First-principles data

Q: What does B3LYP give for RbKO in P42/mmc?
A: The calculated band gap is 3.09 eV.

Q: What does HSE06 give for rhombohedral HgCd6SeTe6 in No. 160?
A: The mean electron mass is 0.09 m_e.

Task: estimate the PBEsol result for LiCuSc2S4 in I-42m.
Answer: bulk modulus 56 GPa

Q: What does r2SCAN give for cubic TiAgZn2 in No. 225?
A: The volume is 15.2 Å³/atom.

Q: What does PBEsol give for rhombohedral Zr3CN in No. 148?
A: The bulk modulus is 198 GPa.

Task: estimate the HSEsol result for orthorhombic BeZn4SeTe4 in No. 44 ((100) in-plane biaxial strain of +1.5%, no out-of-plane cell relaxation).
Answer: calculated band gap 2.11 eV

Q: What does PBEsol give for orthorhombic Cs4Mg2Zn2As3P in No. 42?
A: The mean electron mass is 0.20 m_e.

Q: What does HSE06 give for rhombohedral YScCS in No. 160 (remark: without LO-TO splitting)?
A: The top optical phonon is 511 cm-1.

Task: estimate the PET-MAD-S 1.6+D3(BJ) (machine-learned potential) result for orthorhombic K2PtSe2 in No. 71 ([100], [010] shear strain component = +2.25%).
Answer: energy relative to the unstrained cell 0.987 meV/atom and shear stress 0.558 GPa

Q: What does r2SCAN+SOC give for CdN6 in C2 (+2.4% uniaxial strain along [100], other dimensions held)?
A: The energy relative to the unstrained cell is 1.117 meV/atom and the uniaxial stress, positive in tension is 1.042 GPa.

Task: estimate the SCAN result for tetragonal GaAl3Sb4 in No. 115.
Answer: calculated smallest direct gap 1.037 eV

Task: estimate the HSE06 result for tetragonal Ba2CoZnN in No. 123.
Answer: bulk modulus 55 GPa

Q: What does PET-OMat-S (machine-learned potential) give for orthorhombic Hf2SiN in No. 71?
A: The lowest optical phonon at the zone centre (negative if imaginary) is -61.43 cm⁻¹.

Q: What does r2SCAN give for rhombohedral Ba4N2HBr in No. 166 (-1.5% equibiaxial strain in (0001))?
A: The volume is 26.1 Å³/atom.

Task: estimate the PBEsol result for tetragonal Ga3BP4 in No. 115.
Answer: energy of formation -0.25 eV/atom

Q: What does PBEsol give for hexagonal SrP in No. 187?
A: The volume is 27.6 Å³/atom.
Experiment gives SrP (P-62m) a volume of 28.14 Å³/atom (diffraction).

Task: estimate the PBEsol result for tetragonal Hf2CuH2 in No. 139 (lattice fixed to that of Hf2PdH2).
Answer: calculated band gap 0.00 eV

Task: estimate the PBEsol result for hexagonal Co3Ir in No. 187 (remark: doubtful: two programs disagree under PBEsol).
Answer: net moment 1.23 μB/atom

Task: estimate the PET-MAD-S 1.6+D3(BJ) (machine-learned potential) result for Fr2CsK3Br6 in C2/m.
Answer: energy of formation -2.11 eV/atom

Q: What does r2SCAN+rVV10 give for tetragonal SrPb4 in No. 139?
A: The density of states within about 0.2 eV of the Fermi level is 0.345 states/eV per atom.

Task: estimate the r2SCAN result for monoclinic HgGaAlTe2Se2 in No. 5.
Answer: hole mass (harmonic mean over directions) 0.310 m_e, highest zone-centre vibration of the computed cell 341.2 cm⁻¹ and energy of mixing from HgGaAlTe4 and HgGaAlSe4 in the I-4 structure 8.822 meV/atom

Q: What does HSE06+D3(BJ) give for hexagonal TiSTe in No. 187?
A: The volume is 21.3 Å³/atom.

Task: estimate the MACE-MPA-0 (machine-learned potential) result for trigonal CdZn3S3Te in No. 156.
Answer: lowest optical phonon at the zone centre (negative if imaginary) 33.26 cm⁻¹

Q: What does r2SCAN give for orthorhombic Al5As3Sb2 in No. 44?
A: The mean electron mass is 0.33 m_e.

Task: estimate the PBEsol result for monoclinic Ti2Pt3 in No. 12 (remark: without LO-TO splitting).
Answer: top optical phonon 285 cm-1

Task: estimate the HSE06 result for cubic La4Se3S in No. 221 (remark: doubtful: the k-mesh, or the interpolation on it, may be too coarse).
Answer: density of states within about 0.2 eV of the Fermi level 0.598 states/eV per atom

Q: What does PET-OMat-S (machine-learned potential) give for tetragonal KTaAs2 in No. 122 (-0.8% equibiaxial strain in (001)) (remark: without LO-TO splitting)?
A: The top optical phonon is 287 cm-1.

Task: estimate the r2SCAN result for orthorhombic MgCd3SeTeS2 in No. 38.
Answer: volume 27.9 Å³/atom

Task: estimate the HISS result for rhombohedral WV2TaC4 in No. 160.
Answer: calculated band gap 0.00 eV

Task: estimate the PBEsol result for monoclinic MnCoNi3 in No. 8.
Answer: density 8.966 g/cm³, mean distance to the nearest neighbour 2.438 Å, lattice constant a 7.799 Å, lattice constant b 3.510 Å, lattice constant c 5.517 Å and β of the conventional cell 134.7 °

Task: estimate the HSE06+D3(BJ) result for TaS2 in P-3m1 (on the lattice of TaSe2).
Answer: calculated band gap 0.00 eV

Task: estimate the r2SCAN+D4 result for orthorhombic Si2CN4 in No. 41 ((001) in-plane biaxial strain of +1%, no out-of-plane cell relaxation).
Answer: static permittivity 6.3